Calculated properties

Formula, Space group, Case, Theory, Remark, Result, observed
C1 Ga1 W2, R-3m, using the Nb2GaC cell parameters, SevenNet-0 (machine-learned potential), -, K0 47 GPa, -
Al3 Cr1 Ni2 O8, R-3m, -, rigid-ion Morse (force field), -, mean atomic volume 9.6 Å^3/atom, -
Fe4 Pd3 Pt1, C2/m, -, PBEsol+DMFT, -, long-time d-shell moment in the paramagnet (maximum over sites) 2.698 μ_B; largest unscreened (instantaneous) d-shell local moment 2.870 μ_B, -
W2Pt4Ni3, C2/m, -, PET-OMat-S (machine-learned potential), -, minimum optical phonon frequency ω_min at the Γ point (imaginary modes negative) 74.86 cm⁻¹, -
Co5 Pd4, I4/mmm, spin-restricted, r2SCAN meta-GGA, -, calculated bandgap energy 0.00 eV, -
La4 O12 Ti3, R-3, under biaxial strain of -3% in the (11-20) plane, DFT (PBEsol), -, reciprocal of the direction-averaged inverse hole effective mass 1.065 m_0; E_strain 22.31 meV atom⁻¹; mean in-plane stress σ∥ (positive = tensile) -10.12 GPa, -
Co3 Fe1 Si2, C2/m, -, r2SCAN meta-GGA, -, calculated bandgap energy 0.00 eV, -
Cu1 In1 Pb1 S3, Cmcm, -, r2SCAN meta-GGA, doubtful, electron effective mass m* 0.34 m_0, -
Ca1 Ir1 Sn2, Cmcm, -, HSE06 hybrid DFT, doubtful: it includes the strain energy of another functional's geometry, ΔEf -0.66 eV/atom, -
Hf2 Rh3 Y2, R-3m, -, SevenNet-0 (machine-learned potential), -, minimum optical phonon frequency ω_min at the Γ point (imaginary modes negative) 71.42 cm⁻¹, -
low quartz (SiO2), -, -, MACE-MPA-0+D3(BJ) (machine-learned potential), -, mean atomic volume 12.6 Å^3/atom, "volume = 12.56 Å³/atom (298 K, diffraction)"
Ge1 Se2, I-42d, under biaxial strain of +0.8% in the (001) plane, GW (G0W0 from HSE06), -, calculated Eg^dir 3.433 eV, unstrained Ge1 Se2 (P21/c): band gap = 2.5 eV (crystalline)
Cr6 Ga1 Ge1, Pm-3, -, MACE-MPA-0 (machine-learned potential), -, K0 208 GPa, -
TiBi2FeO6, R-3, -1.5% biaxial strain in the (0001) plane, DFT (PBEsol), -, magnetization M 0.40 μB per atom, -
Mg4 Rb1 Sb3, P4/mmm, -, AM05, -, ΔEf -0.43 eV/atom, -
double perovskite Cs2ScAgBr6, -, -, DD-r2SCANH, -, calculated Eg^dir 5.457 eV, -
GaB2P3, Imm2, -, PBEsol+D3(BJ), -, electron effective mass m* 0.32 m_0, -
Cu1 La2 Sn6, Amm2, under biaxial strain of +3% in the (001) plane, DFT (PBEsol), -, mean atomic volume 27.2 Å^3/atom, -
TiAl3-type TaPd3, -, under biaxial strain of +0.5% in the (110) plane, SevenNet-l3i5 (machine-learned potential), -, mean atomic volume 15.7 Å^3/atom, unstrained TaPd3 (I4/mmm): volume = 15.01 Å³/atom (diffraction)
Cd3Zn2STe4, Cm, at 1 GPa, PET-OMat-S (machine-learned potential), -, mean atomic volume 30.5 Å^3/atom, -
C2 Cl4 N3 P1, Cmcm, -, mBJ, -, calculated bandgap energy 4.65 eV, -
Al3 Cu1 Pt1 Rh1, Pmm2, -, BEEF-vdW, -, calculated bandgap energy 0.00 eV, -
Br6 Mg1 Sr2, C2/m, -, DFT-LDA, doubtful: it includes the strain energy of another functional's geometry, ΔEf -2.20 eV/atom, -
Co2 Ni9 Pd1, P4/mmm, -, SevenNet-0 (machine-learned potential), -, minimum optical phonon frequency ω_min at the Γ point (imaginary modes negative) 92.98 cm⁻¹, -
C1 Ge1 Si2, C2/m, -, DFT (PBEsol), doubtful: a label or description may not fit the structure that was computed, ΔEf 0.98 eV/atom, -
Cu12 Fe1 In3, P4/mmm, uniaxially strained by +1.5% along [100], SevenNet-l3i5 (machine-learned potential), -, "E_strain 0.542 meV atom⁻¹; σ (uniaxial, tension positive) 0.856 GPa", -
Cu1 In1 Mg2 S4, I-42m, -, PBE0, -, mean atomic volume 22.1 Å^3/atom, -
Fr8 Hf1 Te8 Zr1, Amm2, -, PET-MAD-S 1.6 (machine-learned potential), -, mean atomic volume 53.1 Å^3/atom, -
Ba2 O6 Ru1 Zn1, Fm-3m, -, r2SCAN meta-GGA, not the ground state, mean atomic volume 13.1 Å^3/atom, -
MgO, P3m1, -, HSE06 hybrid DFT, -, calculated Eg^dir 5.259 eV; median ħω of optical transitions 11.34 eV, MgO (Fm-3m): band gap = 7.8 eV (direct)
Au5Zn, P-62m, -, HSE06 hybrid DFT, doubtful: it includes the strain energy of another functional's geometry, ΔEf -0.08 eV/atom, -
B1 C1 Zr2, Cmcm, -, PET-OMat-S (machine-learned potential), without LO-TO splitting, ω_max(Γ) 621 cm⁻¹, -